Calculated properties

Within optB88-vdW, rock-salt CaS [Fm-3m] is found to have a unit-cell edge length a of 5.672 Å. As measured, CaS (Fm-3m) has a = 5.697 Å.
zircon-type BiVO₄ was studied in MS2, where its calculated lowest direct bandgap equals 2.78 eV.
orthorhombic B1 C1 Mo2 [Cmcm, No. 63] was studied in DFT (LDA), where its formation energy from the elements equals -0.3 eV per atom.
Within r2SCAN+U, layered LiCoO₂ (remark: the highest of several in any direction) is found to have a wavenumber of the LO mode at the zone centre of 712 cm-1.
antifluorite Li₂S was studied in SCAN, where its formation energy from the elements equals -1.5 eV per atom. Experiment gives it a formation enthalpy of -441.4 kJ/mol, or -1.525 eV/atom (298.15 K).
Within PBE0, zircon-type LuPO₄ is found to have a calculated lowest direct bandgap of 8.74 eV. When LuPO4 (I41/amd) is measured, the optical gap is 8.6 eV (host exciton creation energy).
Within BLYP, C15 NbCr₂ is found to have a volume per atom of 14 Å3/atom. When it is measured, the volume is 14.13 Å³/atom (diffraction).
Within DFT-PBE, orthorhombic Ba1 Ho2 O5 Zn1 [Pnma, No. 62] is found to have a formation energy from the elements of -2.9 eV per atom.
Mn3Al2Si3O12 [Ia-3d] was studied in RPBE, where its stiffness matrix element C33 equals 250 GPa, its stiffness matrix element C44 equals 74.4 GPa and its stiffness matrix element C66 equals 74.4 GPa. In experiments on it, the C44 is 95.2 GPa (spessartite, garnet, single crystal, 298 K, 95 mol% spessartite).
Within DD-r2SCANH with spin-orbit coupling, orthorhombic B3 N1 O10 Pb3 [Pnma, No. 62] (using the r²SCAN-relaxed structure) is found to have a calculated band gap of 5.6 eV.
Within DFT (LDA), TbB2 [P6/mmm] is found to have a unit-cell edge length a of 3.242 Å and a c-axis lattice parameter of 3.842 Å. As measured, it has a = 3.296, c = 3.889 Å (diffraction).
Within LAK, cubic Pd [Fm3̄m, No. 225] is found to have a volume per atom of 16 Å3/atom. Experiment gives Pd (Fm-3m) a volume of 14.75 Å³/atom (diffraction).
Pd2In3 [P-3m1] was studied in rVV10, where its volume per atom equals 21 Å3/atom.
Within r2SCAN, at 300 K with vibrations, cubic H1 Li1 [Fm3̄m, No. 225] is found to have a volume per atom of 9 Å3/atom. In experiments on it, the volume is 8.16 Å³/atom (diffraction).
Within BLYP, Gd5Si3 [P63/mcm] is found to have a total magnetic moment per atom of 4.5 μB per atom.
orthorhombic B6 Na3 O13 V1 [P2₁2₁2₁, No. 19] was studied in PBE+U (remark: it relaxed far from the starting structure), where its unit-cell edge length a equals 7.778 Å, its cell parameter along the b axis equals 10.347 Å and its c-axis lattice parameter equals 12.878 Å. When B6 Na3 O13 V1 (P212121) is measured, a = 7.736, b = 10.188, c = 12.57 Å (273 K, diffraction, on the paper's own axes).